Ga₂NP [P6̄m2]
functional: PBE+D3(BJ)
mean atomic volume: 17 Å³ per atom

In2SeS [R3m]
functional: PBE+D3(BJ)
electron effective mass m*: 0.11 mₑ

Ba2TiMoO6 [P4/mmm]
functional: r2SCAN meta-GGA
remark: doubtful: it includes the strain energy of another functional's geometry
heat of formation: -3.0 eV per atom

ScCuRbN₂ [P4̄m2], +1% uniaxial strain along [100]
functional: GGA-PBE
magnetization M: 0.1 μB per atom

ZrWS₄ [P6̄m2]
functional: PBE+rVV10L
mean atomic volume: 20 Å³ per atom

TlZnScC₂ [P4̄m2]
functional: GGA-PBE
mass density: 6.471 g/cm^3
mean NN distance: 2.305 angstrom
unit-cell edge length a: 3.939 angstrom
cell parameter along the c axis: 5.602 angstrom
average Tl-site bond length (6 nearest neighbors): 2.705 angstrom

MgNaHBr₂ [Pmmm], at 5 GPa
functional: DFT-LDA
theoretical minimum direct band gap: 4.316 eV

TiO₂ [P6₂22]
functional: Buckingham (force field)
mean atomic volume: 21 Å³ per atom
experimental value: TiO2 (P42/mnm): volume = 10.41 Å³/atom (diffraction)

AlV3O6 [Pm]
functional: SevenNet-l3i5 (machine-learned potential)
remark: doubtful: it relaxed to a cell whose proportions differ from the given one's by over 8%; without LO-TO splitting
top zone-centre optical mode: 659 cm^-1

MgZn4CdS6 [C2]
functional: PBE+D3
harmonic average of the effective mass of holes over crystal directions: 0.409 mₑ

GeSi4 [R3m], -0.75% biaxial strain in the (0001) plane
functional: GGA-PBEsol
unit-cell edge length a: 3.844 angstrom
cell parameter along the c axis: 47.55 angstrom
mass density: 3.029 g/cm^3
mean NN distance: 2.354 angstrom
smallest first-neighbour distance of silicon: 2.347 angstrom
first-shell Si bond distance (max.): 2.398 angstrom

In5GaTe2Se4 [P3m1], +3.6% biaxial strain in the (0001) plane
functional: PBE+D3(BJ)
mean atomic volume: 32 Å³ per atom

Ga₂In₂Sb₃As [Pmm2]
functional: GGA-PBEsol
remark: doubtful
DOS within ~0.2 eV of E_F: 0.021 states/eV per atom

HfBaO₂S [P4/mmm], at 3 GPa
functional: SevenNet-l3i5 (machine-learned potential)
C44: 46.14 GPa

Janus SnSSe, +1% biaxial strain in the (0001) plane
functional: HSE06 hybrid DFT
theoretical minimum direct band gap: 1.577 eV

NbTi₂HfSi₈ [Amm2]
functional: GGA-PBEsol
mean atomic volume: 15 Å³ per atom